Computed values

| formula | space group | case | theory | result | expt. |
|---|---|---|---|---|---|
| OII-hafnium oxide | - | at 3 GPa | PBE | frequency of the lowest Γ-point optical mode (negative values denote imaginary frequencies) 80.57 cm^-1; mean electronic dielectric constant ε$_∞$ 5.653; long-wavelength refractive index n$_∞$ averaged over polarisation directions 2.377 | HfO2 (phase not stated) at ambient pressure: electronic permittivity = 4 (refractive index squared), refractive index = 2.08 (at 600 nm, 298 K) |
| cubic hafnium(IV) nitride | I-43d | - | PBE | theoretical direct band gap 1.026 eV | band gap = 1.8 eV (cubic (c-Hf3N4)) |
| AgCrSSe | R3m | +0.5% uniaxial strain along [0001] | PBEsol | largest local magnetic moment (spin contribution) 2.711 μ_B; E(ε) − E(0) 0.135 meV per atom; axial stress under uniaxial loading (tensile positive) 0.491 GPa | - |
| wurtzite aluminum arsenide | P6$_3$mc | - | HSE06+D3(BJ) | theoretical direct band gap 2.528 eV | AlAs (zinc blende, F-43m): smallest direct gap = 2.9 eV (photoresponse of surface barrier contact) |